First-principles data

| Compound | Symmetry | System | Method | Remark | Result | experiment |
|---|---|---|---|---|---|---|
| LaMnSi₂(001) surface | #63 | 4.0 Å thick layer | GGA-PBE | - | magnetic moment 0.88 Bohr magnetons per atom | - |
| MnO | - | (110)-oriented slab, thickness of about 9 Å, with substitution of the outermost Mn by Fe | GGA-PBE | - | average nearest-neighbor distance ⟨dNN⟩ 2.088 Å; z_max − z_min of the atomic positions 7.353 Å; substituent–host NN distance in the slab 2.070 Å | - |
| ordered Cd₀.₂₅Zn₀.₇₅O | #8 | - | PBE+D3(BJ) | - | volume per atom 13.2 Å3/atom | - |
| ordered Hf₀.₅Ti₀.₅Si | #26 | Mn-on-Ti substitution, 1 in every 8 substituted | GGA-PBE | - | substitution energy 1.88 eV | - |
| Cu2MnSn | Cmcm | (001) surface, 4.3 Å film | WC | - | computed energy band gap 0.00 eV | - |
| GaAlAsSb(112̄0) surface | #156 | 8.4 Å thick layer | WC | - | electron affinity χ 3.76 eV | - |
| ordered Ga₀.₂Al₀.₈Sb(112̄0) surface | #160 | 8.7 Å thick layer | BLYP+D3 | - | ionisation energy 4.41 eV | - |
| LuTaO₄ | #13 | - | GGA-PBE | - | Lu–neighbour distance averaged over the 8 closest atoms 2.443 Å | - |
| L12 PdCu₃ | #221 | - | GGA-PBE | - | volume per atom 12.9 Å3/atom | volume 12.56 Å³/atom (diffraction) |
| Bi₂O₂Se(101) surface | #139 | 7.4 Å thick layer | revPBE+D3(BJ) | - | electron affinity χ 2.64 eV | - |
| ordered PbS₀.₅Se₀.₅ | #166 | neutral antisite Pb on the Se sublattice, supercell of 28 atoms | GGA-PBEsol | - | mean outward relaxation of the nearest neighbours around the defect 0.035 Å; maximum atomic displacement in the host lattice 0.090 Å | - |
| Ba₂ZrPbO₆ | #123 | - | SevenNet-0 (machine-learned potential) | - | volume per atom 15.9 Å3/atom | - |
| ZrSSe(110) surface | #74 | 8.0 Å thick layer | HSE06@PBE | - | computed energy band gap 1.50 eV | bulk ZrSSe (alloy, P-3m1): band gap 1.32 eV (optical absorption) |
| IrCuAl₄ | #97 | neutral O interstitial, 24-site supercell, all Δμ = 0 relative to the elemental phases | GGA-PBEsol | - | formation energy -4.11 eV | - |
| IrSi | P213 | (001) surface, 4.7 Å film | r²SCAN | - | ionisation energy 4.85 eV | - |
| HfO2 | - | (100) film, about 10 Å thick | HSE06@PBE | - | electron affinity χ 2.43 eV | - |
| WGe2 | I4/mmm | Sn substituting for Ge, 1 in 18 | revTPSS | - | near-Fermi-level density of states (DOS, window half-width ≈ 0.4 eV) 0.260 states/eV per atom | - |
| 2H-SiC | - | In-on-Si substitution, 1 in every 18 substituted | GGA-PBEsol | doubtful | net spin magnetisation per cell 0.227 Bohr magnetons; largest atomic spin magnetic moment 0.019 Bohr magnetons | - |
| TaZrSe4 | C2/c | - | SevenNet-0 (machine-learned potential) | doubtful: it includes the strain energy of another functional's geometry | heat of formation -1.03 eV atom⁻¹ | - |
| SnSi₂CGe₂(010) surface | #44 | 3.9 Å thick layer | PBEsol+D3(BJ) | doubtful: the k-mesh, or the interpolation on it, may be too coarse | near-Fermi-level density of states (DOS, window half-width ≈ 0.2 eV) 0.400 states/eV per atom | - |
| ordered MoS₀.₇₅Te₁.₂₅ | #8 | Se-on-S substitution (site 3 of 3), 1 in every 6 substituted | DFT-LDA | doubtful: it includes the strain energy of another functional's geometry | substitution energy 0.57 eV | - |
| CdZnNCl(112̄0) surface | #160 | 6.9 Å thick layer | GGA-PBEsol | - | average nearest-neighbor distance ⟨dNN⟩ 2.065 Å; separation of the film's two opposite outermost atomic planes 6.439 Å; minimum nearest-neighbour distance 1.820 Å | - |
| TiWAl₆ | #123 | neutral Ti vacancy, 32-site supercell, all Δμ = 0 relative to the elemental phases | revTPSS | doubtful: it includes the strain energy of another functional's geometry | formation energy 3.08 eV | - |
| theta-Al₂O₃ | - | neutral Al vacancy (6-fold site), supercell of 30 atoms | SCAN | - | net spin magnetisation per cell 3 Bohr magnetons; largest atomic spin magnetic moment 0.553 Bohr magnetons | - |